* MgTlO₆I in P312: r2SCAN computed direct gap Eg,dir 1.258 eV
* Ti3S2Se3Te in P3m1: r²SCAN+rVV10 mean atomic volume 22 A^3/atom
* Sc₃Pd₂Zn₃Si in P-62m: HSE06 heat of formation -0.7 eV/atom
* MgCd₅S₄Te₂ in Cm: WC heat of formation -0.6 eV/atom
* Zn2SnPbSb4 in I-4, at 1.5 GPa: PBEsol lowest q = 0 optical phonon frequency ν_opt (minus sign if imaginary) 33.04 cm-1
* TaHf₂W₃ in P4/mmm: r2SCAN mean atomic volume 18 A^3/atom
* Ba3Mg3Sb2AsH3 in R3: MACE-MPA-0 (machine-learned potential) (remark: without LO-TO splitting) highest-frequency Γ mode without LO–TO splitting 921 cm-1
* Ba₃Sc₂Cu₂O₅S₂ in I4/mmm, -1.5% uniaxial strain along [001]: PBEsol+U computed bandgap 2.3 eV; vs expt.: unstrained Ba3Sc2Cu2O5S2 (I4/mmm): band gap 3.27 eV (powder, diffuse reflectance)
* Al4P3N in Pm-3m: PET-OMat-S (machine-learned potential) elastic-constant Debye temperature TD 661.5 K
* Sr2Mg2SiGe in P4mm, -2.25% uniaxial strain along [110]: PET-OMAD-S (machine-learned potential) E_strained − E_unstrained 3.246 meV atom⁻¹, axial stress under uniaxial loading (tensile positive) -1.950 GPa
* TlAlNAs in R3m: HSE06 mean atomic volume 19 A^3/atom
* AlGeSe in R-3m, on the lattice of AlGeTe: r²SCAN0 computed direct gap Eg,dir 1.862 eV